First-principles data

NaVO2 (space group R-3m) by r2SCAN (remark: not the ground state) → largest on-site spin moment 1.845 Bohr magnetons [lab value: NaVO2 (C2/m): ordered moment 0.98 μB (powder, for V)]
Cu2GeSiO6 (space group R3, no. 146) by PBE (remark: doubtful: it includes the strain energy of another functional's geometry) → heat of formation -1.28 eV/atom
CsCl-type thallium chloride by B3PW91 → calculated bandgap energy 3.29 eV [lab value: band gap 3.2 eV (single crystal, luminescence excitation spectra)]
BiSbTe3, sheet, +3.2% biaxial strain in its plane by PBEsol+D3(BJ) → calculated direct gap Eg,dir 0.971 eV
γ-magnesium hydride (space group Pbcn, no. 60) by r2SCAN → D_calc 1.486 g/cm³, average nearest-neighbor distance 1.903 Å, cell parameter a 4.463 Å, cell length b 5.388 Å, lattice constant c 4.891 Å, closest interatomic contact involving magnesium 1.903 Å [lab value: a = 4.521, b = 5.438, c = 4.934 Å (295 K, powder diffraction, on the paper's own axes); MgH2 (tetragonal, P42/mnm): density 1.45 g/cm³ (298 K)]
Cs2AuO4 (space group I4/mmm, no. 139) by PBEsol → calculated bandgap energy 0.00 eV
cubic perovskite lead metastannate by GW (G₀W₀@PBE) → calculated bandgap energy 2.21 eV [lab value: PbSnO3 (Fd-3m): band gap 2.8 eV (powder, UV-vis diffuse reflectance)]
Ni3Au (space group R-3m) by SevenNet-l3i5 (machine-learned potential) → volume 13.2 Å³ per atom
Sn2P (space group I4_1/amd, no. 141) by MACE-MPA-0 (machine-learned potential) → lowest optical-branch frequency at the BZ center (negative for an imaginary mode) 57.18 cm-1
VSnS4 (space group C2/m, no. 12), uniaxial strain ε = +0.8% along [001] by PBE+D3(BJ) → maximum first-shell bond length around vanadium 2.398 Å, mean strain normal to the load axis -0.309 %
NbSeTe (space group P3m1, no. 156), (0001) plane strained biaxially by -1.2% by LDA (remark: doubtful: it includes the strain energy of another functional's geometry) → energy relative to the unstrained structure 0.660 meV/atom
MnFeCo (space group I4mm, no. 107), uniaxial strain ε = +1% along [100] by PBEsol → D_calc 8.480 g/cm³, average nearest-neighbor distance 2.418 Å, shortest center-to-vertex distance in the Co coordination polyhedron 2.410 Å, maximum first-shell bond length around cobalt 2.434 Å, mean strain normal to the load axis -0.391 %
MgIr2Al (space group Fm-3m, no. 225) by r2SCAN → electronic density of states near the Fermi level (within about 0.2 eV) 0.251 states/eV per atom, avg. Fermi velocity vF 10.41 10⁵ m/s
bismuth arsenide (space group R3m, no. 160) by PET-OMat-S (machine-learned potential) → lowest optical-branch frequency at the BZ center (negative for an imaginary mode) 107.4 cm-1
Al6P5As (space group P3m1, no. 156) by PBEsol → lowest optical-branch frequency at the BZ center (negative for an imaginary mode) 54.91 cm-1
PbSi2Ge3 (space group Cm, no. 8), same cell size and shape as SnSi2Ge3 by PBE → K0 65 GPa